We ran DFT-LDA on a neutral missing Al atom (VAl) (6-fold site) in theta-Al2O3 (supercell of 30 atoms) and found that its computed maximum bandgap in the neighbourhood of the Fermi energy is 4.686 eV and its computed occupied-unoccupied gap is 0.000 eV. Experiment gives undoped Al2O3 (θ, C2/m) a band gap of 7.4 eV.
We ran revPBE+D3 on alpha-Si3N4 and found that its computed maximum bandgap in the neighbourhood of the Fermi energy is 4.746 eV and its computed occupied-unoccupied gap is 4.746 eV. Experimentally, Si3N4 (P31c) has an optical gap of 5.6 eV (powder, diffuse reflectance edge).
We ran PBEsol+D3 on a neutral O vacancy (site 4 of 4) in GeSi3O8 (space group Pmmm) (36-atom cell) and found that its computed maximum bandgap in the neighbourhood of the Fermi energy is 2.376 eV and its computed occupied-unoccupied gap is 2.376 eV.
When a neutral O interstitial (O_i) in magnesium zinc oxide (MgZnO2) (space group R3m) (supercell of 28 atoms) is calculated with HSEsol, the computed maximum bandgap in the neighbourhood of the Fermi energy is 3.489 eV and the computed occupied-unoccupied gap is 3.489 eV. Measurements on Mg0.5Zn0.5O (alloy) find a band gap of 4.5 eV (film, metastable solid solution).
We ran r2SCAN meta-GGA on a Ta-on-Nb substitution (TaNb) in niobium nitride (NbN) (space group I41md) (1-in-18 replacement) and found that its computed maximum bandgap in the neighbourhood of the Fermi energy is 0.531 eV and its computed occupied-unoccupied gap is 0.531 eV. In experiments on undoped NbN (phase not stated), the band gap is 0 eV (a metal, no gap).
When a Ga-on-Al substitution (GaAl) (site 2 of 4) in kyanite (Al2SiO5) (space group P-1) (1-in-8 replacement) is calculated with PBE0@PBE, the computed maximum bandgap in the neighbourhood of the Fermi energy is 8.044 eV and the computed occupied-unoccupied gap is 8.044 eV. Experimentally, undoped Al2SiO5 (kyanite, P-1) has a band gap of 9.4 eV (300 K, normal-incidence specular reflectance).
When a neutral Ba vacancy in BaAg2O2 (space group I41/amd) (30-atom cell) is calculated with PBEsol0, the computed maximum bandgap in the neighbourhood of the Fermi energy is 2.691 eV and the computed occupied-unoccupied gap is 0.868 eV.
We ran PBE0 on a Fe-on-Ga substitution (FeGa) (site 1 of 3) in gallium aluminum nitride (Ga3AlN4) (space group Cm) (1-in-12 replacement) and found that its computed maximum bandgap in the neighbourhood of the Fermi energy is 3.954 eV, its computed occupied-unoccupied gap is 3.954 eV, its net magnetic moment of the simulation cell (spin only) is 5 μB and its largest atomic spin magnetic moment is 3.741 μB. In the lab, Al0.25Ga0.75N (alloy) shows an optical gap of 4.2 eV (film, nanostructure, 10 K, approximate absorption edge, waveguide layer in GaN quantum dot heterostructure, photoluminescence excitation).
When a neutral Ga vacancy (next to 1 Ga and 3 Se) in In2Ga2SSe3 (space group P3m1) (32-atom cell) is calculated with PBE+D3(BJ) (remark: doubtful: the moment doesn't fit the electron count, so bands are partly filled on this k-mesh), the computed maximum bandgap in the neighbourhood of the Fermi energy is 0.396 eV and the computed occupied-unoccupied gap is 0.000 eV.
We ran HSEsol on a neutral Sn vacancy in a sheet of Sn2GeSe6 (27-atom cell) and found that its computed maximum bandgap in the neighbourhood of the Fermi energy is 1.107 eV and its computed occupied-unoccupied gap is 1.107 eV.
When magnesium zinc oxide (Mg3ZnO4) (space group P4/mmm) (+1.6% biaxial strain in the (001) plane) is calculated with DFT (PBE), the computed maximum bandgap in the neighbourhood of the Fermi energy is 1.934 eV and the computed occupied-unoccupied gap is 1.934 eV.
When a Sc-on-Ca substitution (ScCa) in calcium indium oxide (CaIn2O4) (space group I41/amd) (1-in-4 replacement) is calculated with DFT (PBE), the computed maximum bandgap in the neighbourhood of the Fermi energy is 2.042 eV and the computed occupied-unoccupied gap is 0.000 eV. In the lab, undoped CaIn2O4 (orthorhombic, Pnma) shows a band gap of 3.88 eV (powder, diffuse reflectance).
We ran HSE06 hybrid DFT on magnesium cadmium zinc oxide (Mg2CdZnO4) (space group Cm) and found that its computed maximum bandgap in the neighbourhood of the Fermi energy is 2.898 eV and its computed occupied-unoccupied gap is 2.898 eV.
We ran B3LYP on gallium aluminum antimonide (GaAlSb2) (space group P3m1) and found that its computed maximum bandgap in the neighbourhood of the Fermi energy is 1.391 eV and its computed occupied-unoccupied gap is 1.391 eV.
When cristobalite-type BPO4 is calculated with HSE06 hybrid DFT, the computed maximum bandgap in the neighbourhood of the Fermi energy is 9.546 eV and the computed occupied-unoccupied gap is 9.546 eV.
When Sn4SSe7 (space group Pm) is calculated with PBE+D3(BJ), the computed maximum bandgap in the neighbourhood of the Fermi energy is 0.462 eV and the computed occupied-unoccupied gap is 0.462 eV.
When a neutral missing N atom (VN) (next to 1 In and 5 Sc) in scandium indium nitride (Sc5InN6) (space group C2/m) (supercell of 24 atoms) is calculated with r2SCAN+rVV10+SOC, the computed maximum bandgap in the neighbourhood of the Fermi energy is 0.854 eV and the computed occupied-unoccupied gap is 0.000 eV.
We ran DFT (PBEsol) on magnesium cadmium oxide (Mg6CdO7) (space group R-3m) and found that its computed maximum bandgap in the neighbourhood of the Fermi energy is 2.511 eV and its computed occupied-unoccupied gap is 2.511 eV.
We ran PBE0 on a neutral missing Zn atom (VZn) (site 1 of 2) in zinc gallium aluminum oxide (Zn2GaAl3O8) (space group P1) (supercell of 28 atoms) and found that its computed maximum bandgap in the neighbourhood of the Fermi energy is 2.876 eV, its computed occupied-unoccupied gap is 1.324 eV, its net magnetic moment of the simulation cell (spin only) is 2 μB and its largest atomic spin magnetic moment is 0.545 μB.
We ran optB88-vdW on an As-on-Se substitution (AsSe) (site 3 of 6) in WMoTeSe3 (space group P1) (1-in-12 replacement) and found that its computed maximum bandgap in the neighbourhood of the Fermi energy is 0.615 eV and its computed occupied-unoccupied gap is 0.000 eV.
We ran HSE06@PBE on Sn2GeSiO8 (space group P2) and found that its computed maximum bandgap in the neighbourhood of the Fermi energy is 4.014 eV and its computed occupied-unoccupied gap is 4.014 eV.
When demicheleite-(Cl) (BiSCl) is calculated with PBE+D3(BJ), the computed maximum bandgap in the neighbourhood of the Fermi energy is 1.802 eV and the computed occupied-unoccupied gap is 1.802 eV. Experiment gives BiSCl (Pnma) a band gap of 1.89 eV (experimental value quoted from Springer Materials).
We ran DFT (PBE) on a Ga-on-Zn substitution (GaZn) in ZnSiN2 (space group R3m) (at a (0001) biaxial strain of -1% (ordered structure's axes), site fraction 1/7) and found that its computed maximum bandgap in the neighbourhood of the Fermi energy is 0.835 eV and its computed occupied-unoccupied gap is 0.000 eV.
When Ge at a substitutional site (GeSi) in Si (space group R-3m) (+1% (111) epitaxial strain, dopant fraction 1/32) is calculated with DFT (PBE) (remark: doubtful: the k-points may have missed a band edge, or a crossing of bands), the computed maximum bandgap in the neighbourhood of the Fermi energy is 0.726 eV and the computed occupied-unoccupied gap is 0.726 eV. When undoped Si (Fd-3m) is measured, the band gap is 1.1 eV (bulk).
When SnSi7Ge8 (space group Pm) is calculated with GFN1-xTB (tight binding), the computed maximum bandgap in the neighbourhood of the Fermi energy is 0.259 eV and the computed occupied-unoccupied gap is 0.259 eV.
When a neutral missing O atom (VO) (site 2 of 2) in hexagonal BaTiO3 (supercell of 30 atoms) is calculated with DFT (PBE) (remark: doubtful: the moment doesn't fit the electron count, so bands are partly filled on this k-mesh), the computed maximum bandgap in the neighbourhood of the Fermi energy is 1.998 eV and the computed occupied-unoccupied gap is 0.000 eV. In experiments on undoped BaTiO3 (P4mm), the band gap is 3.1 eV (single crystal).
We ran AM05 on a B-on-Sn substitution (BSn) in zinc-blende SnC (space group F-43m) (25% B doping) and found that its computed maximum bandgap in the neighbourhood of the Fermi energy is 1.107 eV and its computed occupied-unoccupied gap is 0.000 eV.
We ran HSE06 hybrid DFT on Mo2S3Se (space group Pmn21) and found that its computed maximum bandgap in the neighbourhood of the Fermi energy is 1.298 eV and its computed occupied-unoccupied gap is 1.298 eV. When Mo2S3Se (alloy, P63/mmc) is measured, the optical gap is 1.79 eV (1 layer, photoluminescence).
We ran HSE06@PBE on a N-on-O substitution (NO) (next to 2 Al, 1 Ga and 1 In) in indium gallium aluminum oxide (InGaAl2O6) (space group Cm) (1-in-18 replacement) and found that its computed maximum bandgap in the neighbourhood of the Fermi energy is 2.212 eV, its computed occupied-unoccupied gap is 1.948 eV, its net magnetic moment of the simulation cell (spin only) is 1 μB and its largest atomic spin magnetic moment is 0.231 μB.
When a neutral O vacancy (site 1 of 3) in TiO2 (space group C2221) (36-atom cell) is calculated with DFT (PBE), the computed maximum bandgap in the neighbourhood of the Fermi energy is 2.635 eV and the computed occupied-unoccupied gap is 0.610 eV. Experiment gives undoped TiO2 (anatase, I41/amd) a band gap of 3.2 eV (bulk value).
When Pb substituting for Na in NaMgBO3 (space group C2/c) (1 in 6) is calculated with DFT (PBEsol), the computed maximum bandgap in the neighbourhood of the Fermi energy is 2.192 eV and the computed occupied-unoccupied gap is 0.455 eV.
We ran r2SCAN+rVV10 on cadmium yttrium zinc oxide (Cd4YZn11O16) (space group P1) and found that its computed maximum bandgap in the neighbourhood of the Fermi energy is 0.792 eV and its computed occupied-unoccupied gap is 0.000 eV.